DFT results

PtIn (Pm-3m) / HSE06 hybrid DFT / calculated bandgap 0.00 eV
CdHgS2 (I-42d), (110) surface, 4.1 Å film / HISS / calculated bandgap 2.88 eV
rock-salt YSb (001) surface (Fm-3m), 9.2 Å film / HSE06 hybrid DFT / calculated bandgap 0.00 eV
ordered ZnS0.2Te0.8 (Imm2) / HSE06 hybrid DFT / calculated bandgap 1.87 eV
HfCu4Zn4 (I4/mmm) / HSE12 / calculated bandgap 0.00 eV
FeCo5Pd2 (11-20) surface (P3m1), 6.4 Å film / HSE12 / calculated bandgap 0.00 eV
AuCuIn4 (P4/mmm), (101) surface, 14.8 Å film / r2SCAN meta-GGA / calculated bandgap 0.00 eV
WSSe (Pmma), two-dimensional (2D) nanosheet, 4 layers / TASK / calculated bandgap 1.37 eV; vs measured: WSSe (P3m1): optical gap 1.84 eV (film, 1 layer, photoluminescence band centre)